PET-OMAD-S (machine-learned potential) run on TiVSi4 [F222], +2% biaxial strain in the (100) plane finished: volume per atom = 13.6 A^3/atom
DFT-PBEsol run on tantalum(IV) chloride [P4/mcc] finished: volume per atom = 30.8 A^3/atom; vs measured: TaCl4 (C2/m): volume = 24.57 Å³/atom (diffraction)
DFT (LDA) run on InGaAlSb₃ [P3m1] finished: volume per atom = 29.8 A^3/atom
DFT-PBEsol run on Cs [Im-3m] finished: volume per atom = 108.5 A^3/atom; vs measured: volume = 110.45 Å³/atom (5 K, diffraction)